Compound, Space group, System, Method, Calculated electronic band gap [eV], measured
GeTiO4, #115, -, PBEsol, 2.0, -
pyrochlore Os2Cd2O7, -, uniaxially strained by -3% along [111], LDA, 0.0, "unstrained Os2Cd2O7 (pyrochlore, Fd-3m): band gap 0.08 eV (resistivity)"
titanium niobium tantalum carbide Ti2NbTa2C5, #160, -, TPSS, 0.0, -
indium gallium selenide InGa3Se4, #156, -, HSE06, 1.4, -